Simulation summary

compound, symmetry, case, measured, method, "relative coherence contribution to the lattice thermal conductivity at 300 K (BTE, machine-learned potential) [%]", fractional four-phonon scattering rate Γ4/Γ_tot of heat-carrying phonons at 300 K from the Boltzmann transport equation (BTE) using an ML interatomic potential [%], cutoff MFP giving half of the total lattice thermal conductivity at 300 K by the BTE with a machine-learned force field [nm], lattice contribution to the a-axis thermal conductivity at 300 K (MLFF + BTE) [W m⁻¹ K⁻¹], lattice thermal conductivity along the b axis at 300 K from the Boltzmann transport equation with a machine-learning potential [W m⁻¹ K⁻¹], "c-axis phonon thermal conductivity κph at T = 300 K (Boltzmann transport equation, MLFF) [W m⁻¹ K⁻¹]"
CeHf7O16, P1, temperature: 300, -, "Boltzmann equation in PET-OMat, on a structure that the potential relaxed and DFT didn't", 15.82, 6.3, 17.2, 3.37, 4.89, 4.26
YScO2S, P3m1, temperature: 300, -, "Boltzmann equation in PET-MAD, on a structure that the potential relaxed and DFT didn't", 2.09, 5.3, 20.7, 9.24, 9.24, 6.71
LaAsS, Pnma, temperature: 300, -, "Boltzmann equation in PET-MAD, on a structure that the potential relaxed and DFT didn't", 4.38, 5.9, 17.9, 4.06, 4.58, 2.35
magnesium telluride, F-43m, temperature: 300, -, "Boltzmann equation in PET-MAD, on a structure that the potential relaxed and DFT didn't", 1.05, 19.7, 196.3, 17.08, 17.08, 17.08
Tl2Pb3In10Te19, C2, temperature: 300, -, "Boltzmann equation in PET-MAD, on a structure that the potential relaxed and DFT didn't", 28.72, 9.2, 30.4, 0.30, 0.22, 0.25
TlCu3Sc2S5, Cmcm, temperature: 300, -, "Boltzmann equation in PET-MAD, on a structure that the potential relaxed and DFT didn't", 21.86, 10.1, 14.1, 1.61, 0.72, 1.17
molybdenum trioxide, P2_1/c, temperature: 300, -, "Boltzmann equation in PET-MAD, on a structure that the potential relaxed and DFT didn't", 13.29, 8.8, 11.7, 4.60, 5.59, 4.02
Li3Nb3MoRu4Ge4, R3m, temperature: 300, -, "Boltzmann equation in PET-MAD, on a structure that the potential relaxed and DFT didn't", 2.12, 4.0, 50.9, 14.52, 14.52, 16.30
ordered Hg0.5Cd0.5S, P-4m2, "temperature: 300, grain: 50", -, "Boltzmann equation in PET-OMAD, on a structure that the potential relaxed and DFT didn't", 5.02, 42.8, 12.3, 1.95, 1.95, 1.35
MgMoN2, P63/mmc, temperature: 300, -, "Boltzmann equation in PET-OMat, on a structure that the potential relaxed and DFT didn't", 0.38, 3.6, 74.6, 63.15, 63.15, 25.46
Ba6Sr3Pb3Cu6Sn6Sb2S32, R3, temperature: 300, -, "Boltzmann equation in PET-MAD, on a structure that the potential relaxed and DFT didn't", 49.33, 15.1, 20.6, 0.42, 0.42, 0.41
TaIrSn, F-43m, "temperature: 300, grain: 50", -, "Boltzmann equation in PET-MAD, on a structure that the potential relaxed and DFT didn't", 0.38, 4.0, 63.9, 15.20, 15.20, 15.20
Ag3Cu8AuO6, C2/m, temperature: 300, -, "Boltzmann equation in PET-MAD, on a structure that the potential relaxed and DFT didn't", 19.38, 19.9, 4.0, 1.67, 1.73, 1.50
PbAl2Si2O8, C2/c, temperature: 300, -, "Boltzmann equation in PET-MAD, on a structure that the potential relaxed and DFT didn't", 55.56, 13.4, 1.2, 1.23, 1.10, 1.51
LaSc3O6, Ia-3, temperature: 300, -, "Boltzmann equation in PET-MAD, on a structure that the potential relaxed and DFT didn't", 54.93, 6.1, 2.7, 1.50, 1.50, 1.50
ordered In0.25Ga0.75N, I-42m, temperature: 300, "In0.25Ga0.75N (alloy, P63mc): thermal conductivity = 2.8 W/(m K) (film, 608 nm, 295 K, time-domain thermoreflectance)", "Boltzmann equation in PET-MAD, on a structure that the potential relaxed and DFT didn't", 0.17, 4.7, 233.6, 80.92, 80.92, 74.52
Mg3NiO4, Pm-3m, temperature: 300, -, "Boltzmann equation in PET-OMat, on a structure that the potential relaxed and DFT didn't", 2.22, 7.2, 98.1, 26.98, 26.98, 26.98
ordered MgSe0.2S0.8, R3m, "temperature: 300, grain: 20", -, "Boltzmann equation in PET-MAD, on a structure that the potential relaxed and DFT didn't", 0.96, 9.9, 54.5, 24.61, 24.61, 10.75
Y2Hf3N6, C2/m, temperature: 300, -, "Boltzmann equation in PET-OMAD, on a structure that the potential relaxed and DFT didn't", 17.29, 14.0, 3.4, 2.25, 2.37, 2.80
Zn2PdAs2O8, P-1, temperature: 300, -, "Boltzmann equation in PET-MAD, on a structure that the potential relaxed and DFT didn't", 4.24, 8.0, 36.6, 8.20, 5.54, 4.17
TaVCo2Ge2, R3m, temperature: 300, -, "Boltzmann equation in PET-MAD, on a structure that the potential relaxed and DFT didn't", 0.94, 2.3, 68.7, 15.51, 15.51, 10.02
ordered Cd0.5Zn0.5O, P-4m2, temperature: 300, -, "Boltzmann equation in PET-MAD, on a structure that the potential relaxed and DFT didn't", 0.55, 12.4, 51.2, 22.34, 22.34, 13.80
CuVO2, R-3m, temperature: 300, -, "Boltzmann equation in PET-OMat, on a structure that the potential relaxed and DFT didn't", 1.16, 17.4, 18.4, 13.55, 13.55, 23.08
LiBe2AlS4, I-42m, temperature: 300, -, "Boltzmann equation in PET-MAD, on a structure that the potential relaxed and DFT didn't", 0.40, 6.0, 146.0, 39.11, 39.11, 43.04
Cu3PdO4, Cmmm, temperature: 300, -, "Boltzmann equation in PET-MAD, on a structure that the potential relaxed and DFT didn't", 0.97, 9.7, 78.9, 34.53, 26.63, 26.36
Ga2O3, Ia-3, temperature: 300, "Ga2O3 (β, C2/m): thermal conductivity = 21 W/(m K), thermal conductivity = 0.2 W/(cm K)", "Boltzmann equation in PET-MAD, on a structure that the potential relaxed and DFT didn't", 17.00, 3.0, 72.4, 9.46, 9.46, 9.46
Li2BeSiS4, P-42c, temperature: 300, -, "Boltzmann equation in PET-MAD, on a structure that the potential relaxed and DFT didn't", 1.52, 7.1, 87.0, 15.65, 15.65, 16.57
Ba3GaN3, P6_3/m, temperature: 300, -, "Boltzmann equation in PET-MAD, on a structure that the potential relaxed and DFT didn't", 8.65, 8.0, 24.6, 1.78, 1.78, 3.22
TlAgSc2Te4, Cmcm, temperature: 300, -, "Boltzmann equation in PET-MAD, on a structure that the potential relaxed and DFT didn't", 22.24, 12.0, 9.0, 0.97, 0.58, 0.51
LiGaGe2N4, I-4, temperature: 300, -, "Boltzmann equation in PET-MAD, on a structure that the potential relaxed and DFT didn't", 0.13, 2.0, 205.2, 66.31, 66.31, 75.88
Al4GeO8, P-4m2, temperature: 300, -, "Boltzmann equation in PET-MAD, on a structure that the potential relaxed and DFT didn't", 1.16, 1.8, 94.8, 30.89, 30.89, 27.28
CaSc2Zr3Co4Bi4Te2, P3m1, temperature: 300, -, "Boltzmann equation in PET-MAD, on a structure that the potential relaxed and DFT didn't", 4.86, 4.9, 39.3, 5.61, 5.61, 3.26